Simulation summary

With revPBE+D3, we obtain for cubic Yb in Fm-3m, No. 225 a longitudinal speed of sound of 2.11 km/s, a transverse speed of sound of 1.23 km/s and a Debye temperature of 114 K. Measurements on Yb (fcc, Fm-3m) find a longitudinal speed of sound of 1820 m/s. Measurements on Yb (phase not stated) find a Debye temperature of 120 K (calorimetric, low-temperature limit).
Calculations on rock-salt MgS in Fm-3m with OFR2 yield a bulk modulus of 82 GPa. Experiment gives it a bulk modulus of 78.9 GPa.
With optB88-vdW, we obtain for tetragonal BaMn2P2 in I4/mmm, No. 139 a volume of 19.9 Å³/atom. Experiment gives it a volume of 21.29 Å³/atom (diffraction).
With BEEF-vdW, with its ensemble's spread, we obtain for pyrite FeS2 a formation energy of -0.42 eV/atom. In experiments on FeS2 (Pa-3), the formation enthalpy is -178.2 kJ/mol (pyrite, 298.15 K).